Simulation summary

At the HSE06 hybrid DFT level, a rhombohedral LaScSe2(11-20) slab (R-3m, no. 166) (15.9-Å-thick slab) shows a calculated band gap of 0.00 eV.

According to HSEsol, an orthorhombic Ti3Ru3Ni2Al2(010) slab (Amm2, no. 38) (8.3-Å-thick slab) has a calculated band gap of 0.00 eV.

According to DFT (PBEsol), monoclinic In3Al6B2C (C2/m, no. 12) has a calculated band gap of 0.00 eV.

According to BEEF-vdW, a hexagonal Zn3Se2Te(10-10) slab (P6_3mc, no. 186) (10.6-Å-thick slab) has a calculated band gap of 1.27 eV.

According to vdW-DF2, orthorhombic TaMn2B4 (Immm, no. 71) has a calculated band gap of 0.00 eV.

At the HSE12s level, a trigonal Nb3WCN3(11-20) slab (P3m1, no. 156) (4.4-Å-thick slab) shows a calculated band gap of 0.00 eV.

At the rev-vdW-DF2 level, an orthorhombic Nb6Mo5Ru(001) slab (Immm, no. 71) (20.3-Å-thick slab) shows a calculated band gap of 0.00 eV.

At the r2SCAN meta-GGA level, Sr3LiIn2 (P2/m) shows a calculated band gap of 0.00 eV.

According to r2SCAN meta-GGA, an orthorhombic TiAu2Zn2(001) slab (Cmcm, no. 63) (4.3-Å-thick slab) has a calculated band gap of 0.00 eV.

At the HSEsol level, an orthorhombic TiSn2(010) slab (Fddd, no. 70) (9.7-Å-thick slab) shows a calculated band gap of 0.00 eV.

At the HSE06 hybrid DFT level, tetragonal TaNb2O6 (P4_2/mnm, no. 136) shows a calculated band gap of 0.00 eV.

At the TPSSh level, orthorhombic Ir2S3 (diiridium trisulfide) (Pbcn, no. 60) shows a calculated band gap of 1.54 eV.

According to HSE06 hybrid DFT, orthorhombic Co3Ni3In2 (Fmmm, no. 69) has a calculated band gap of 0.00 eV.

According to r2SCAN meta-GGA, hexagonal TaW2MoP4 (P-6m2, no. 187) has a calculated band gap of 0.00 eV.

At the DFT (PBEsol) level, an orthorhombic Zr3Fe(100) slab (Cmcm, no. 63) (4.9-Å-thick slab) shows a calculated band gap of 0.00 eV.

At the HSE06 hybrid DFT level, a tetragonal W4Rh5Zn(110) slab (P4/mmm, no. 123) (5.8-Å-thick slab) shows a calculated band gap of 0.00 eV.

At the HSE06 hybrid DFT level, orthorhombic MnCr2TeO8 (Cmmm, no. 65) (remark: not the ground state; doubtful) shows a calculated band gap of 1.09 eV.

According to HSE06 hybrid DFT, a triclinic Pd13Sn2(001) slab (P-1, no. 2) (15.4-Å-thick slab) has a calculated band gap of 0.00 eV.

According to DFT-LDA, a slab cut parallel to the (0001) plane of Sc3Rh2 (≈11-Å-thick layer) has a calculated band gap of 0.00 eV.

At the HSE12s level, Fe2Co (I4/mmm) shows a calculated band gap of 0.00 eV.

At the HSE06 hybrid DFT level, the (110) surface of IrGe (Pnma) (4.5 Å film) shows a calculated band gap of 0.00 eV. In the lab, bulk IrGe (B13, MnP type, Pnma) shows a band gap of 0 eV (a metal, no gap).

At the GW (G0W0 from r²SCAN) level, a (11-20) slab of rhombohedral CuInS2 (copper indium disulfide) (R3m, no. 160) (3.9-Å-thick slab) shows a calculated band gap of 3.18 eV. As measured, bulk CuInS2 (chalcopyrite, I-42d) has a band gap of 1.53 eV (single crystal, 300 K, spectroscopic ellipsometry).

At the HSE06 hybrid DFT level, a trigonal Ac2S2Te(11-20) slab (P-3m1, no. 164) (9.7-Å-thick slab) shows a calculated band gap of 2.74 eV.

At the HSE06 hybrid DFT level, a monoclinic Ca2PtAs2(001) slab (C2/m, no. 12) (9.6-Å-thick slab) shows a calculated band gap of 0.00 eV.

At the HSE06 hybrid DFT level, monoclinic HfTi2Fe3Ir2RhGa3 (Cm, no. 8) shows a calculated band gap of 1.02 eV.

At the DFT (PBEsol) level, an orthorhombic Hg2Zn3S5(100) slab (Imm2, no. 44) (5.9-Å-thick slab) shows a calculated band gap of 1.66 eV.

At the rMS-RPBEl level, a trigonal WCuAl(0001) slab (P3_112, no. 151) (10.6-Å-thick slab) shows a calculated band gap of 0.00 eV.

At the rMS-RPBEl level, a tetragonal Lu2BiO2(101) slab (I4/mmm, no. 139) (10.9-Å-thick slab) shows a calculated band gap of 0.00 eV. When bulk Lu2BiO2 (ThCr2Si2 type, I4/mmm) is measured, the band gap is 0 eV (a metal, no gap).

According to HSE06 hybrid DFT, the (10-10) surface of Sc2HfZn6 (P6/mmm) (6.4 Å film) has a calculated band gap of 0.00 eV.

At the PBEsol+DMFT level, a hexagonal CoPdNi2(11-20) slab (P-6m2, no. 187) (3.8-Å-thick slab) shows a calculated band gap of 0.00 eV.

According to HSEsol, NaAuC2 (P4/mmm) has a calculated band gap of 1.96 eV.

According to DFT (PBEsol), the (110) surface of Ta3W2Ru (P4/mmm) (4.5 Å film) has a calculated band gap of 0.00 eV.